Simulation summary

- perovskite-type RbNbO₃ [Amm2]: LAK volume 14 Å³ per atom [lab value: volume = 13.63 Å³/atom (300 K, diffraction)]
- ordered Hf₀.₄Zr₀.₂Ti₀.₄N [Cm], ε_biax = +1.2% in the (010) plane: PET-OMat-S (machine-learned potential) volume 11 Å³ per atom
- WTiO₄ [I-4m2], ε_biax = +1.5% in the (001) plane: GGA-PBE volume 11 Å³ per atom
- PdNiSi [P-62m], ε_biax = +2% in the (11-20) plane: PET-OMat-S (machine-learned potential) volume 13 Å³ per atom